DFT-PBEsol run on R-Nb2O5 in C2/m, #12, biaxially strained by -1.5% in the (100) plane finished: orientationally averaged effective hole mass (harmonic average) = 1.925 m0, E_strain = 4.960 meV atom⁻¹, ⟨σ∥⟩ (tension positive) = -3.940 GPa
SCAN run on barium strontium tin oxide (Ba2SrSn3O9) in P4/mmm, #123 (remark: doubtful) finished: orientationally averaged effective hole mass (harmonic average) = 1.195 m0
DFT (r2SCAN) run on Sc2In2Al3N7 in Cm, -2.4% uniaxial strain along [010] finished: orientationally averaged effective hole mass (harmonic average) = 1.160 m0, E_strain = 5.171 meV atom⁻¹, σ_uniaxial (tensile > 0) = -6.526 GPa
HLE17 run on Au3PSe4 in Pmn21, #31 (remark: doubtful: the gap is so narrow that the bands may be inverted) finished: orientationally averaged effective hole mass (harmonic average) = 0.848 m0
MVS run on LiTlO in P63mc finished: orientationally averaged effective hole mass (harmonic average) = 0.771 m0
hybrid DFT (HSE06) run on sodium chromium hafnium telluride (NaCrHfTe4) in Cm, #8 finished: orientationally averaged effective hole mass (harmonic average) = 0.382 m0, highest spin magnetic moment among all atomic sites = 3.432 Bohr magnetons
DFT (r2SCAN) run on magnesium potassium tin sulfide (MgK2SnS4) in P-42m, #111 (remark: doubtful) finished: orientationally averaged effective hole mass (harmonic average) = 1.724 m0
DFT (r2SCAN) run on Bi2O2Se in I4/mmm, #139, uniaxially strained by +1.5% along [100], zero transverse strain finished: orientationally averaged effective hole mass (harmonic average) = 0.515 m0, E_strain = 2.190 meV atom⁻¹, σ_uniaxial (tensile > 0) = 2.458 GPa; vs experiment: unstrained Bi2O2Se (I4/mmm): hole mass = 2.41 m_e (single crystal, longitudinal, ARPES)
DFT-PBEsol run on intermetallic Al6Sn5 in R-3c, #167 (remark: doubtful: the gap is so narrow that the bands may be inverted) finished: orientationally averaged effective hole mass (harmonic average) = 0.083 m0
TASK run on rhodium bismuth selenide (RhBiSe) in P213, #198, at p = 3 GPa finished: orientationally averaged effective hole mass (harmonic average) = 0.320 m0
DFT (r2SCAN) run on wurtzite BeO in P63mc, -1.2% uniaxial strain along [1-100] finished: orientationally averaged effective hole mass (harmonic average) = 1.189 m0, E_strain = 1.407 meV atom⁻¹, σ_uniaxial (tensile > 0) = -5.031 GPa
DFT (r2SCAN) run on Br10CsP2Rb3 in Pmm2, #25, at p = 1 GPa finished: orientationally averaged effective hole mass (harmonic average) = 1.593 m0
DFT (r2SCAN) run on silver gallium sulfide (AgGaS2) in R3m, #160, fixed AgAlS2 cell finished: orientationally averaged effective hole mass (harmonic average) = 0.592 m0, optical transition energy (median) = 5.307 eV
DFT (LDA) run on C16H10ZnN4O2 in P-1, #2 (remark: doubtful) finished: orientationally averaged effective hole mass (harmonic average) = 2.767 m0
mBJ run on hexagonal diamond Si in P63/mmc, #194, +2.25% [0001]/[1-100] shear strain finished: orientationally averaged effective hole mass (harmonic average) = 0.303 m0; vs experiment: unstrained Si (phase not stated): hole mass = 0.16 m_e (lowest hole mass)
rVV10 run on C3H12AlN in R3m, #160, (11-20)-plane biaxial strain: +3.6%, cell clamped out of plane (remark: doubtful) finished: orientationally averaged effective hole mass (harmonic average) = 3.184 m0
r2SCAN+D4 run on C22H12S2 in P21, #4, at p = 4 GPa finished: orientationally averaged effective hole mass (harmonic average) = 1.773 m0
DFT-PBEsol run on F4La2SrTe2 in I4/mmm, #139, uniaxially strained by +1% along [001] finished: orientationally averaged effective hole mass (harmonic average) = 0.413 m0, E_strain = 0.379 meV atom⁻¹, σ_uniaxial (tensile > 0) = 0.712 GPa
PBEsol+D3(BJ) run on InS in Pnnm, +1.5% uniaxial strain along [001], other dimensions held (remark: doubtful: a control may not isolate what it is meant to, or may not be quite as described) finished: orientationally averaged effective hole mass (harmonic average) = 0.718 m0
DFT-PBEsol run on delafossite CuO2Sc in R-3m, #166, biaxially strained by +1.5% in the (0001) plane (remark: doubtful) finished: orientationally averaged effective hole mass (harmonic average) = 0.929 m0
DFT (r2SCAN) run on KYS2 in R-3m finished: orientationally averaged effective hole mass (harmonic average) = 0.600 m0, Voigt–Reuss–Hill shear modulus = 30.85 GPa, modulus of elasticity (Hill average) = 75.98 GPa, c11 = 98.98 GPa, c12 = 26.23 GPa
DFT (LDA) run on Ga4AlBP6 in P3m1 finished: orientationally averaged effective hole mass (harmonic average) = 0.243 m0
rev-vdW-DF2 run on α-F2Kr in I4/mmm, #139, at p = 1 GPa (remark: doubtful) finished: orientationally averaged effective hole mass (harmonic average) = 2.815 m0
AM05 run on Li3Sc3Pd2PtSi3 in Imm2 (remark: doubtful) finished: orientationally averaged effective hole mass (harmonic average) = 0.355 m0